Simulation summary

formula, space group, case, functional, remark, atomic volume [Å3/atom], experiment
IrNi3Au6Al2, P3m1, -, PET-OMat-S (machine-learned potential), -, 16, -
NaLiHfF6, "P312, #149", -, DFT (PBEsol), -, 12, -
HfSTe, "F-43m, #216", -, hybrid DFT (HSE06), -, 28, -
SiO2, "P6_322, #182", -0.8% uniaxial deformation along [0001], DFT (PBEsol), -, 16, unstrained SiO2 (P3121): volume = 12.62 Å³/atom (diffraction)
TiTaMoIr, "F-43m, #216", -, PET-OMat-S (machine-learned potential), -, 16, -
IrAsTe, "Pmn2_1, #31", -, optB88-vdW, -, 22, -
Sn4Zn4SeSTe6, P-1, -, PET-MAD-S 1.6 (machine-learned potential), -, 27, -
C8H32N4O16P4, "I-4, #82", P = 2 GPa, rVV10, -, 8, -
CdS, "P4_2/mnm, #136", -, PET-OMat-S (machine-learned potential), -, 27, CdS (F-43m): volume = 24.81 Å³/atom (diffraction)
CrTe2F, "R-3m, #166", -, DFT (r2SCAN), -, 26, -
LaCdGa2Al4, "P4/mmm, #123", -, vdW-DF-C09, -, 21, -
MnRh2Si, "Fm-3m, #225", -, DFT (PBEsol), -, 13, -
FePd2Ni, "I4/mmm, #139", -, BLYP, -, 14, -
Cr6Al2GaB6, "C2/m, #12", "biaxial ε_∥ = +1%, (100) plane", DFT (PBEsol), -, 9, -
LaZnGa, "P6_3/mmc, #194", -, hybrid DFT (HSE06), -, 24, -
Co3Ag2Cu2, C2/m, -, hybrid DFT (HSE06), doubtful, 14, -
RuPtNi3Al5, P4mm, -, PET-OMat-S (machine-learned potential), -, 13, -
CuGaTeS, "Cc, #9", "biaxial ε_∥ = +2%, (001) plane", PET-MAD-S 1.6 (machine-learned potential), -, 23, -
BaPdS2, "Cmcm, #63", -, DFT (r2SCAN), -, 26, -
Sn7C, Pmm2, -, PET-OMat-S (machine-learned potential), -, 31, -
BaSe, P63/mmc, -, DFT (PBEsol), -, 43, BaSe (Fm-3m): volume = 35.94 Å³/atom (diffraction)
HfPd6Al, "Amm2, #38", -, hybrid DFT (HSE06), -, 15, -
Sc6Ru3Au2, "Immm, #71", -, DFT (LDA), -, 18, -
TiMn2Mg, P4/mmm, -, MACE-MPA-0 (machine-learned potential), -, 15, -